## NbMoN (P4/nmm, tetragonal), (101) slab, 11.4 Å thick film
r2SCAN meta-GGA results
mean density of states in a window of roughly ±0.2 eV centred on E_F: 0.481 states/eV per atom

## FePtPdCu (I-4m2, tetragonal), Pb(Pd), on 1 of 8 sublattice sites
r2SCAN meta-GGA results
substitution energy E_sub: 1.84 eV

## Cd3Zn5Se8 (Pmm2, orthorhombic)
HSE06 hybrid DFT results
calculated largest E_g near the Fermi energy: 1.914 eV
calculated E_gap (HOMO-LUMO): 1.914 eV

## PdSnSe3 (P21/m, monoclinic), 2D slab, 1 ML
r2SCAN+D3(BJ) results
energy of cleavage: 0.39 J m⁻²

## Li2SrAsH (Cmcm, orthorhombic)
PET-OMat-S (machine-learned potential) results
shear modulus (VRH average): 29.94 GPa
Young's modulus (Voigt–Reuss–Hill average): 70.76 GPa
ν (Hill average): 0.182
longitudinal sound velocity v_l (polycrystalline): 4.775 km s⁻¹
v_t (polycrystal): 2.977 km s⁻¹
Debye temperature derived from elastic moduli: 376.6 K

## ZnSiN2 (I-42d), Al substituting for Zn, 1 in 8
r2SCAN+D3(BJ)-ATM results
remark: doubtful: it includes the strain energy of another functional's geometry
substitution energy E_sub: 0.51 eV

## BaLa2Cu (P-3m1)
HISS results
calculated band gap: 0.00 eV

## BaAg2Sb2 (Cmme, orthorhombic), La(Ba), on 1 of 6 sublattice sites
DFT (PBEsol) results
substitution energy E_sub: 0.20 eV

## CdZn3S2Se2 (Cm), In substituting for Cd, 1 in 4
r2SCAN meta-GGA results
cell parameter a: 13.37 Å
unit-cell parameter b: 3.989 Å
cell length c: 6.923 Å
average distance from the impurity site to the 4 nearest atoms: 2.639 Å
ΔV_atom/V_atom: 1.161 %

## TiIr4Al5 (P4/mmm, tetragonal), (110) slab, 8.3 Å thick film
r2SCAN meta-GGA results
mean density of states in a window of roughly ±0.2 eV centred on E_F: 0.482 states/eV per atom

## Cr5S8 (C2/m, monoclinic), O(S) (site 2 of 3), on 1 of 16 sublattice sites
DFT (PBEsol) results
remark: not the ground state
substitution energy E_sub: -1.34 eV

## 2H-NbSe2 (P63/mmc), Ti substituting for Nb, 1 in 8
r2SCAN+rVV10 results
cell length c: 12.99 Å
average distance from the impurity site to the 6 nearest atoms: 2.581 Å

## Sr2V2O7 (C2/m), (110) surface, 11.8 Å film
HSE06 hybrid DFT results
calculated band gap: 5.13 eV
measured: bulk Sr2V2O7 (P-1): band gap = 2.97 eV (powder, UV-visible absorption edge)

## Nb2VAu2 (I4/mmm), neutral Nb-on-V antisite, 25-atom cell
r2SCAN meta-GGA results
average outward relaxation of the first-neighbor shell around the defect: 0.025 Å
maximum atomic displacement in the host lattice: 0.032 Å

## BaIr2RhGa4 (R-3m)
HSE12 results
mean density of states in a window of roughly ±0.4 eV centred on E_F: 0.288 states/eV per atom

## TaPd2 (Immm, orthorhombic), (010) slab, 5.8 Å thick film
HISS results
remark: doubtful: it includes the strain energy of another functional's geometry
surface energy per unit area: 2.67 J m⁻²

## KCrS2O8 (P-3, trigonal), Se(S), on 1 of 6 sublattice sites
DFT (PBEsol) results
total spin moment m_s of the cell: 9 μB
highest spin moment of any atom: 2.479 μB

## K3BP2 (C2/c, monoclinic)
HSE06 hybrid DFT results
cell parameter a: 9.401 Å
unit-cell parameter b: 8.914 Å
cell length c: 8.967 Å
measured: a = 9.362, b = 8.894, c = 9.013 Å (on the paper's own axes)

## Hf5Si3 (P63/mcm, hexagonal), Sn(Si), on 1 of 18 sublattice sites
vdW-DF3-opt1 results
mean density of states in a window of roughly ±0.4 eV centred on E_F: 0.503 states/eV per atom

## Mn2FeSn (F-43m, cubic)
DFT (PBEsol) results
remark: doubtful
mean density of states in a window of roughly ±0.4 eV centred on E_F: 0.728 states/eV per atom
spin polarisation in the vicinity of the Fermi level: 56.07 %
highest spin moment of any atom: 2.835 μB

## SiC2N4 (Pn-3m, cubic), Ir(Si), on 1 of 8 sublattice sites
r2SCAN meta-GGA results
substitution energy E_sub: 8.57 eV

## V2NiPt3Si6 (Fmm2, orthorhombic)
PBEsol+DMFT results
largest screened d-shell local moment in the paramagnetic phase: 0.904 μB
max. d-shell μ_inst: 2.083 μB
ratio of the quasiparticle effective mass to the band mass: 1.565

## NaAlP2Se6, v(Al)^{0} in a sheet, periodic cell with 40 atoms
TM results
total spin moment m_s of the cell: 3 μB
highest spin moment of any atom: 0.222 μB

## Pb5SnS5Te (P3m1), neutral Li interstitial, 36-atom cell, from the pure elements
r2SCAN+rVV10+SOC results
formation enthalpy: -0.89 eV

## CoNiSi (Pnma, orthorhombic), (110) slab, 5.9 Å thick film
vdW-DF-cx results
work function: 4.64 eV

## Hf4ZnN2S (P-6m2, hexagonal), Se(N), on 1 of 8 sublattice sites
r2SCAN meta-GGA results
cell parameter a: 3.328 Å
cell length c: 12.90 Å
average distance from the impurity site to the 6 nearest atoms: 2.519 Å
ΔV_atom/V_atom: 3.969 %

## nickel monosilicide (Pmmn, orthorhombic), Mo(Ni), on 1 of 16 sublattice sites
OFR2 results
remark: doubtful: it includes the strain energy of another functional's geometry
substitution energy E_sub: 0.98 eV

## TlSe-type InGaSe2, Sn(Ga), on 1 of 8 sublattice sites
AM05 results
mean density of states in a window of roughly ±0.4 eV centred on E_F: 0.081 states/eV per atom

## AsP3 (Cm)
DFT-LDA results
mean density of states in a window of roughly ±0.2 eV centred on E_F: 0.137 states/eV per atom

## InAu3 (Fm-3m, cubic)
OFR2 results
heat of formation: -0.10 eV/atom

## tungsten digermanide (I4/mmm, tetragonal), (101) slab, 12.3 Å thick film
DFT (PBEsol) results
surface energy per unit area: 1.70 J m⁻²

## Sr4Cu4Sc3AlN4 (I4mm, tetragonal)
SOGGA11 results
remark: doubtful: it includes the strain energy of another functional's geometry
heat of formation: -0.33 eV/atom